According to HSE, anti-ThCr2Si2-type Er2BiO2 (I4/mmm) has a volume of 19.8 Å³/atom.
According to GGA-PBEsol, monoclinic Zn5Se3STe (Cm, no. 8) has a volume of 22.7 Å³/atom.
According to GGA-PBEsol, Al4B2As3Sb3 (P3m1) has a lowest optical phonon at the zone centre (negative if imaginary) of 31.02 cm⁻¹.
According to HSE, CdHg2BeTe4 (I-4) has an energy of formation of -0.39 eV/atom.
At the r²SCAN level, rhombohedral Y3InO6 (R3, no. 146) shows a mean electron mass of 0.46 m_e.
At the GFN1-xTB (tight binding) level, orthorhombic ordered In0.8Al0.2P (Imm2, no. 44) shows a volume of 25.3 Å³/atom.
At the DD-RSH-CAM+SOC level, monoclinic Ba2Ag2S2Se (C2/m, no. 12) shows a computed band gap of 2.36 eV.
At the r2SCAN+rVV10 level, trigonal RbScGeCl6 (P312, no. 149) (-2.25% biaxial (10-10) strain at constant perpendicular cell length) shows an energy relative to the unstrained cell of 3.890 meV/atom and a mean in-plane stress, positive in tension of -0.961 GPa.
At the PET-OMat-S (machine-learned potential) level, orthorhombic Sc2Ru2Al (Immm, no. 71) (remark: without LO-TO splitting) shows a top optical phonon of 373 cm-1.
According to HSE, BaGe2 (P-3m1) has a lowest optical phonon at the zone centre (negative if imaginary) of 101.0 cm⁻¹.
According to HSE, orthorhombic Nb5Mo (Cmmm, no. 65) has a bulk modulus of 191 GPa.
According to GGA-PBEsol, monoclinic Be2Zn2SeS3 (C2, no. 5) has a mean electron mass of 0.37 m_e.
At the HSE level, rhombohedral GeSb2Se4 (R-3m, no. 166) (P = 1.5 GPa) shows a computed band gap of 0.21 eV.
According to MS-PBEl, monoclinic Sr2MgAlIn2 (Cm, no. 8) (uniaxial strain ∥ [010]: +2.25%) has a computed band gap of 0.00 eV.
At the RPA@r2SCAN level, tetragonal V3Au2 (I4/mmm, no. 139) shows an energy of formation of -0.09 eV/atom.
At the GGA-PBEsol level, cubic rubidium hexafluorotantalate(V) (Fm-3m, no. 225) (uniaxial ε_[001] = +2%, ε⊥ = 0) shows a static permittivity of 3.8.
At the r²SCAN level, Cd2Zn3SSe4 (R3m) (-3% biaxial strain in the (11-20) plane) shows a volume of 23.6 Å³/atom.
At the HSE level, Cd3Mg2STe4 (R3m) (remark: without LO-TO splitting) shows a top optical phonon of 359 cm-1.
According to r²SCAN, trigonal MgCd5S2Te4 (P3m1, no. 156) has a lowest optical phonon at the zone centre (negative if imaginary) of 19.86 cm⁻¹, a mean lattice thermal conductivity at 300 K of 3.192 W/(m K), a lattice thermal conductivity across the c axis at 300 K of 3.542 W/(m K) and a mean lattice thermal conductivity at 300 K with a single isotope of each element of 3.233 W/(m K).
According to LMBJ, Li2AlGaI8 (C2) (remark: doubtful) has a hole mass (harmonic mean over directions) of 1.855 m_e.
At the GGA-PBEsol level, trigonal CaZn2P2 (P-3m1, no. 164) shows a lowest optical phonon at the zone centre (negative if imaginary) of 92.75 cm⁻¹, a mean lattice thermal conductivity at 300 K of 6.851 W/(m K), a lattice thermal conductivity across the c axis at 300 K of 7.837 W/(m K) and a mean lattice thermal conductivity at 300 K with a single isotope of each element of 7.070 W/(m K). In the lab, CaZn2P2 (P-3m1) shows a thermal conductivity of 3.3 W/(m K) (295 K, experimental lattice thermal conductivity).
At the AM05 level, rhombohedral Ag5Pb (R32, no. 155) shows an energy of formation of 0.05 eV/atom.
At the PBEsol+SOC level, Be2Si2P3Sb (C2) shows an energy of formation of -0.22 eV/atom.
At the r²SCAN level, monoclinic ordered Sn0.25Si0.125Ge0.625 (Cm, no. 8) shows a volume of 25.2 Å³/atom.